formula; space group; case; theory; remark; result; observed
orthorhombic bismuth antimonate; Cmmm, orthorhombic; (001) plane strained biaxially by -0.8%; GGA-PBEsol; -; "lattice constant a 7.083 Å; lattice constant b 7.282 Å; lattice constant c 3.294 Å; density 7.715 g/cm³; mean distance to the nearest neighbour 2.050 Å; shortest distance from Bi to its first shell of neighbours 2.292 Å"; -
trigonal Al3AsSb2; P3m1, trigonal; +3% [0001]/[1-100] shear strain; HSE06@PBE; -; calculated band gap 1.02 eV; -
tetragonal NbTaLi2O6; P4/mmm, tetragonal; -; r²SCAN; doubtful; hole mass (harmonic mean over directions) 1.674 m_e; -
Hf2GeTiO8; P-42m; on the lattice of Hf2ZrTiO8; GGA-PBE; -; "mean distance to the nearest neighbour 1.933 Å; mean distance from the Ge site to its 8 nearest neighbours 2.237 Å"; -
monoclinic ordered Sb2S1.5Se1.5; P2_1/m, monoclinic; (001) plane strained biaxially by -0.5%; r²SCAN+D3(BJ); -; "lattice constant a 11.30 Å; lattice constant b 3.891 Å; lattice constant c 11.80 Å; density 5.250 g/cm³; mean distance to the nearest neighbour 2.565 Å; shortest distance from Sb to its first shell of neighbours 2.465 Å"; -
wurtzite zinc monoxide; -; ε_[11-20] = +1%, uniaxial; Tersoff (force field); without LO-TO splitting; highest zone-center phonon frequency 678 cm-1; ZnO (P63mc): highest zone-centre phonon = 552 cm⁻¹ (the silent B1 mode, at 10 K, by inelastic neutron scattering, on a single crystal)
trigonal Zn2CaO3; P3m1, trigonal; -; rigid-ion Morse (force field); without LO-TO splitting; highest zone-center phonon frequency 697 cm-1; -
orthorhombic TiTa3C4; Pmmm, orthorhombic; ε_[010] = +1.5%, uniaxial; DFT-LDA; -; volume 10.6 Å³/atom; -
SnSSe; -; atomically thin sheet; HSE06@PBE; -; calculated band gap 1.54 eV; -
hexagonal Zr3C2N; P6_322, hexagonal; -; GGA-PBEsol; -; "lattice constant a 5.617 Å; lattice constant c 5.450 Å; density 6.950 g/cm³; mean distance to the nearest neighbour 2.311 Å"; -
B1 indium mononitride; -; cell parameters taken from ZrN; BLYP; -; "longitudinal speed of sound in a polycrystal 6.342 km/s; transverse speed of sound in a polycrystal 3.582 km/s; elastic Debye temperature 509.6 K"; unstrained InN (P63mc): Debye temperature = 660 K (calorimetric, fit over narrow temperature range, heat capacity Debye fit)
BaSrTi2O6; Cm; -; PBE0; -; calculated band gap 4.29 eV; Ba0.5Sr0.5TiO3 (alloy, Pm-3m): optical gap = 3.96 eV (film)
trigonal TiHf2Se6; P-3m1, trigonal; (11-20) plane strained biaxially by +0.8%; PBE+D3(BJ); doubtful; density of states within about 0.2 eV of the Fermi level 0.142 states/eV per atom; -
orthorhombic AlInPSb; Pmm2, orthorhombic; -; PET-MAD-S 1.6 (machine-learned potential); -; bulk modulus 58 GPa; -
BN; P-6m2; -; r²SCAN+rVV10; -; calculated smallest direct gap 5.067 eV; BN (hexagonal (layered), P63/mmc): smallest direct gap = 6.42 eV (film, 300 K, photocurrent excitation spectroscopy)
LuMn4Al8; I4/mmm; -; r²SCAN; -; volume 14.1 Å³/atom; -
Ti2Pt2GeSi; R3m; -; GGA-PBEsol; -; "lattice constant a 4.156 Å; lattice constant c 20.38 Å; density 9.583 g/cm³; mean distance to the nearest neighbour 2.525 Å; shortest distance from Pt to its first shell of neighbours 2.505 Å; longest distance from Pt to its first shell of neighbours 2.595 Å"; -
monoclinic Ta2ZrHfTe8; P2/m, monoclinic; ε_[010] = +1.2%, uniaxial; r²SCAN+D3(BJ); -; "lattice constant a 6.618 Å; lattice constant b 3.879 Å; lattice constant c 13.52 Å; density 7.907 g/cm³; mean distance to the nearest neighbour 2.834 Å; shortest distance from Hf to its first shell of neighbours 2.851 Å"; -
trigonal WHfSi; P3m1, trigonal; -; r²SCAN; -; "density of states within about 0.2 eV of the Fermi level 0.434 states/eV per atom; mean Fermi velocity 3.365 10⁵ m/s; shear modulus (Hill average) 33.74 GPa; Young's modulus (Hill average) 94.72 GPa; elastic constant C11 207.3 GPa; elastic constant C12 121.5 GPa"; -
TaRu3; Pm-3m; -; r²SCAN; -; volume 14.6 Å³/atom; -
SnSi4C5; I-4; -; GGA-PBEsol; -; formation energy -0.04 eV/atom; -
rhombohedral InAuO2; R-3m, rhombohedral; -; MACE-MPA-0 (machine-learned potential); -; volume 15.6 Å³/atom; -
rhombohedral Ni3ZnO4; R-3m, rhombohedral; (0001) plane strained biaxially by -1%; mBJ; -; net magnetic moment 0.00 μB/atom; -
Al4TeSeS2; -; atomically thin sheet; r²SCAN; doubtful; ionization energy 5.64 eV; -
hexagonal gallium mononitride; -; (11-20) plane strained biaxially by +2.4%; PBE0@PBE; -; calculated band gap 3.10 eV; unstrained GaN (P63mc): band gap = 3.39 eV (300 K)
2H-gallium monoarsenide; -; biaxially strained by +2% in the (10-10) plane, cell otherwise fixed; PBEsol+D3; -; lowest optical phonon at the zone centre (negative if imaginary) 56.20 cm⁻¹; -
Ga7N4As3; R3m; -; PET-OMAD-S (machine-learned potential); -; bulk modulus 102 GPa; -
monoclinic Ti2NbHfO8; Cm, monoclinic; (001) plane strained biaxially by +1.5%; GGA-PBEsol; -; "longest distance from O to its first shell of neighbours 2.265 Å; strain normal to the (001) plane -1.008 %"; -
ordered TiS1.5Se0.5; -; atomically thin sheet, cell parameters taken from Hf2S3Se; HSE; -; calculated smallest direct gap 1.392 eV; -
vanadium(IV) sulfide; -; atomically thin sheet; MS2; -; ionization energy 6.22 eV; -
tetragonal Al2Hf3Ba3C2; P-4m2, tetragonal; -; GGA-PBE; -; volume 24.8 Å³/atom; -
tetragonal Ti2ZrSr3O9; P4/mmm, tetragonal; (001) plane strained biaxially by +1.6%; rigid-ion Morse (force field); -; "energy relative to the unstrained cell 6.606 meV/atom; mean in-plane stress, positive in tension 4.941 GPa"; -